Computed values

Crystal & Symmetry & Case & Method & Remark & Result & measured \\
\hline
AuAg8 & I4/mmm & - & OFR2 & - & density of states within about 0.2 eV of the Fermi energy 0.275 states/eV per atom & - \\
intermetallic CrPd2 & P2_1/m & under biaxial strain of -1.2% in the (001) plane & GGA-PBEsol & - & theoretical E_gap 0.0 eV & - \\
tantalum platinum antimonide TaPt6Sb & P4/mmm & - & WC & doubtful: it includes the strain energy of another functional's geometry & heat of formation -0.4 eV atom⁻¹ & - \\
lead tin selenide PbSnSe2 & Amm2 & -1% strain applied along the [010] axis & DFT-LDA & - & strain energy 0.501 meV per atom; σ (uniaxial, tension positive) -0.609 GPa & - \\
intermetallic Mg2GdPt9 & R-3m & - & MS-B86bl & - & magnetic moment per atom 0.6 Bohr magnetons per atom & - \\
Mn5Fe6Si & Immm & - & MACE-MPA-0 (machine-learned potential) & - & volume 11 Å³ per atom & - \\
P3-NaS2V & - & +2% strain applied along the [11-20] axis & SevenNet-0 (machine-learned potential) & not the ground state & volume 18 Å³ per atom & unstrained NaS2V (R3m): volume 16.98 Å³/atom (diffraction) \\
Al8AsN4P2Sb & Cm & - & HSE & - & volume 15 Å³ per atom & - \\
Al3As2CuSe2 & P-4m2 & - & r²SCAN & - & c13 56.87 GPa; c33 105.2 GPa; c44 47.85 GPa; Poisson's ratio from the Hill-averaged bulk and shear moduli 0.284; longitudinal sound velocity v_l (polycrystalline) 5.429 km s⁻¹; speed of sound (shear waves, polycrystal) 2.981 km s⁻¹ & - \\
BaBr2O6 & C2/c & - & r²SCAN & - & G_VRH 15.40 GPa; Hill-averaged Young's modulus 37.33 GPa; Poisson's ratio from the Hill-averaged bulk and shear moduli 0.212; longitudinal sound velocity v_l (polycrystalline) 3.249 km s⁻¹; speed of sound (shear waves, polycrystal) 1.964 km s⁻¹ & - \\
intermetallic Ni2InBi & P4mm & - & HSE & - & lowest optical-branch frequency at the BZ center (negative for an imaginary mode) 61.50 1/cm & - \\
Ti4CdAu & Pmmn & - & HISS & doubtful: it relaxed to a cell whose proportions differ from the given one's by over 8% & theoretical E_gap 0.0 eV & - \\